Calculated properties

SCAN predicts that TiRu₂MoN₄ (space group P-3m1) (keeping the CrRu₂MoN₄ lattice) has a D(E) averaged from about 0.2 eV below to about 0.2 eV above E_F of 0.737 states/eV per atom.

BEEF-vdW gives Ga3BN3P (space group Cm) (at 3 GPa) a D(E) averaged from about 0.2 eV below to about 0.2 eV above E_F of 0.032 states/eV per atom.

PBE0 predicts that monoclinic AgSbS₂ (space group C2/c) (starting from the C2 structure) has a calculated direct gap E_g,dir of 2.986 eV. Experiment gives AgSbS2 (C2/c) a band gap of 1.7 eV (miargyrite).

GGA-PBEsol gives Hf₄Pt₇Ge₆ (space group Im-3m) (at 2.5 GPa) a mean atomic volume of 16 Å³ per atom.

PBEsol+DMFT predicts that CrAu5 (space group C2/m) (+2% uniaxial strain along [001], other dimensions held) has a largest long-lived d-shell local moment in the paramagnetic state of 4.455 μB and a largest instantaneous d-shell magnetic moment of 4.520 μB.

DD-PBE0 predicts that α-N (space group Pa-3) (at 8 GPa) has a calculated direct gap E_g,dir of 12.09 eV. Measurements on N2 (Pa-3) find an optical gap of 8.5 eV (film, 6 K, VUV absorption).

GGA-PBEsol gives Pd₂PTe₃ (space group P-3m1) (keeping the Pd₂AsTe₃ lattice) an average nearest-neighbor distance of 2.591 angstrom and a mean distance d_avg of the 3 nearest atoms from the P site of 2.492 angstrom.

r²SCAN predicts that Ta₄C₃P (space group R-3m) has a lattice constant a of 3.199 angstrom, a unit-cell parameter c of 33.40 angstrom, a crystallographic density D_x of 13.30 g/cm3 and an average nearest-neighbor distance of 2.257 angstrom.

r²SCAN gives a sheet of WMo2S6 (+4.5% biaxial strain in its plane) an orientationally averaged effective hole mass (harmonic average) of 1.619 m_0, a strain energy per atom of 61.40 meV/atom and a mean normal membrane stress (tension positive) of 6.843 N/m.

GGA-PBEsol predicts that Ni₇Al (space group Fm-3m) has a calculated bandgap energy of 0.0 eV.

r²SCAN gives Au₂AgIn₂Sn (space group R3m) (under biaxial strain of -3.6% in the (0001) plane) a calculated bandgap energy of 0.0 eV.

r²SCAN predicts that Ti₃Ni₄Ge₄ (space group Immm) (under biaxial strain of +0.5% in the (001) plane) has a mean atomic volume of 14 Å³ per atom.

LDA predicts that Mn3ZnGe2 (space group P6/mmm) has a calculated bandgap energy of 0.0 eV.

B3PW91 gives InAl3PAs3 (space group Pmm2) a calculated bandgap energy of 2.5 eV.

revTPSS predicts that 1T-PdSe₂ (space group P-3m1) (+1.2% [0001] uniaxial strain) has a D(E) averaged from about 0.2 eV below to about 0.2 eV above E_F of 0.400 states/eV per atom, an average electron speed at the Fermi level of 5.356 10⁵ m/s, a strain energy per atom of 0.258 meV/atom and a uniaxial stress (+ tensile, − compressive) of 0.471 GPa.

GGA-PBEsol gives SnSi₇C₂Ge₆ (space group R3m) (under biaxial strain of -0.8% in the (0001) plane) a mean atomic volume of 19 Å³ per atom.

optB88-vdW predicts that Ti3S4Te2 (space group C2/m) (on the lattice of Hf3S4Te2) (remark: doubtful: the average over energy may be far from the value at the Fermi level itself, and can even change the other way) has a D(E) averaged from about 0.2 eV below to about 0.2 eV above E_F of 0.423 states/eV per atom.

GGA-PBEsol predicts that Ti₇In₄ (space group R-3m) (+1% [0001] uniaxial strain) (remark: doubtful) has a net magnetic moment μ of 0.1 μ_B/atom.

r²SCAN predicts that Y2CuO4 (space group I4/mmm) (on the lattice of Ce2CuO4) has a D(E) averaged from about 0.2 eV below to about 0.2 eV above E_F of 0.105 states/eV per atom, a G_H of 45.57 GPa, an E_VRH of 120.0 GPa, a single-crystal elastic constant C11 of 221.7 GPa, a single-crystal elastic constant C12 of 131.2 GPa and a single-crystal elastic constant C13 of 21.37 GPa.

HSE gives CrF₆ (space group R-3) (under biaxial strain of +1.5% in the (11-20) plane) a calculated direct gap E_g,dir of 3.457 eV.

GGA-PBEsol gives Nb₃W₇ (space group C2/m) a D(E) averaged from about 0.2 eV below to about 0.2 eV above E_F of 0.442 states/eV per atom.

r²SCAN gives RuCu₃Al₅ (space group I-4m2) a lattice constant a of 3.969 angstrom, a unit-cell parameter c of 17.63 angstrom, a crystallographic density D_x of 5.102 g/cm3 and an average nearest-neighbor distance of 2.426 angstrom.

r²SCAN+D3(BJ) gives Nb₂MoTe₆ (space group C2/m) (under biaxial strain of +0.5% in the (100) plane) a lattice constant a of 17.49 angstrom, a cell parameter along the b axis of 3.653 angstrom, a unit-cell parameter c of 8.119 angstrom, a crystallographic density D_x of 7.209 g/cm3, an average nearest-neighbor distance of 2.724 angstrom and a smallest first-neighbour distance of niobium of 2.648 angstrom.

BEEF-vdW gives Cd₂PtO₄ (space group Cmmm) an electron effective mass of 0.26 m_0.